Calculated properties

Crystal	Space group	System	Theory	Remark	Result	experiment
cubic Rb2AgAlCl6	Fm-3m	-	PBEsol	-	average high-frequency dielectric constant 3.398; mean long-wavelength refractive index 1.843; double refraction (ne − no) 0.000	-
tetragonal HfZrN2	P4/mmm	-	vdW-DF3-opt1	-	calculated band gap 0.0 eV	-
orthorhombic Mg3Hf2TiIr3Al3	Imm2	(001) plane strained biaxially by +0.75%	PBEsol	doubtful	average high-frequency dielectric constant 19.30; mean long-wavelength refractive index 4.393	-
Ta2NbRuN4	Pmm2	-	HSE06	-	electronic DOS in a window of about ±0.2 eV centered on the Fermi energy 0.224 states/eV per atom	-
orthorhombic InAl2GaP2Bi2	Amm2	-	PBEsol	-	cell volume per atom 27 A^3/atom	-
MnP-type WP	Pnma	+3% biaxial strain in the (001) plane	LDA	-	electronic DOS in a window of about ±0.2 eV centered on the Fermi energy 0.485 states/eV per atom	-
ZrTi2TaN4	P2/m	-	PBEsol	-	Debye temperature derived from elastic moduli 695.1 K	-
tetragonal RbLiZnSe2	I-4m2	-	PBEsol	-	G_Hill 18.14 GPa; VRH-averaged elastic modulus E 45.02 GPa; C11 69.61 GPa; C12 9.76 GPa; C13 15.40 GPa	-
orthorhombic Na4LiI5	Immm	-	PBEsol	doubtful: two programs disagree under PBEsol	lowest Γ-point phonon frequency excluding acoustic modes (imaginary reported as negative) -55.72 cm⁻¹	-
cubic cesium hexafluorocobaltate(IV)	Fm-3m	-	HSE06	doubtful: the run may have ended in a false, metastable or unconverged electronic or spin state	cell volume per atom 21 A^3/atom	volume = 19.68 Å³/atom (diffraction)
orthorhombic Sc3InAlN5	Imm2	-	r2SCAN	-	cell volume per atom 11 A^3/atom	-
tetragonal ZrVGe	I4/mmm	-	r2SCAN	without LO-TO splitting	maximum zone-center phonon frequency (no LO-TO splitting) 287 cm⁻¹	-